Calculated properties

Calculations on tetragonal Ba2Ag2SeTeCl2 (space group P4mm) with hybrid DFT (HSE06) yield a calculated energy gap of 2.3 eV.
Calculations on cubic MgHfFe4 (space group F-43m) with SCAN yield a calculated energy gap of 0.0 eV.
With HSE12, we obtain for Mg4CuGa (space group I422) a calculated energy gap of 0.0 eV.
Calculations on rhombohedral Hf2AlC (space group R-3m) with AM05 yield a calculated energy gap of 0.0 eV.
Experimentally, Rb2SnCl6 (Fm-3m) has an optical gap of 4.42 eV (powder, diffuse reflectance). Calculations on vacancy-ordered double perovskite rubidium hexachlorostannate with DFT (r2SCAN) yield a calculated energy gap of 3.1 eV.
With B3PW91, we obtain for rhombohedral Cu2TeF6 (space group R-3) a calculated energy gap of 2.0 eV.
Experiment gives unstrained InGaO3 (β-Ga2O3 type, C2/m) a band gap of 3.3 eV (approximate). With DFT (r2SCAN), we obtain for hexagonal InGaO3 (space group P63/mmc) (ε_biax = +1.6% in the (11-20) plane) a calculated energy gap of 2.0 eV.
Calculations on trigonal ZrTaSeTe3 (space group P3m1) (ε_biax = +0.5% in the (0001) plane) with vdW-DF3-opt2 yield a calculated energy gap of 0.0 eV.
Calculations on Rb2LiBi (space group Cmcm) (+2% biaxial strain in the (001) plane, other dimensions held) with DSH yield a calculated energy gap of 1.1 eV.
With hybrid DFT (HSE06), we obtain for Ru2CuAl3 (space group Pm) (on the lattice of Ag2CuAl3) a calculated energy gap of 0.0 eV.
With hybrid DFT (HSE06), we obtain for orthorhombic Ga3Al2AsP4 (space group Imm2) a calculated energy gap of 2.2 eV.
Calculations on rhombohedral CuAlSn2O6 (space group R3) (P = 8 GPa) with DFT (PBEsol) yield a calculated energy gap of 0.0 eV.
With evGW0@r2SCAN, we obtain for Ba2SrMgS4 (space group Cmmm) a calculated energy gap of 3.8 eV.
Calculations on rhombohedral RbAg2RhF6 (space group R-3) with PBEsol+DMFT yield a calculated energy gap of 2.2 eV.
With hybrid DFT (HSE06), we obtain for MgZn2Se2Te (space group Imm2) a calculated energy gap of 2.2 eV.
Calculations on tetragonal Mo4Ru3Al (space group P4/mmm) (constrained to the Ta4Ru3Al lattice) with HISS yield a calculated energy gap of 0.0 eV.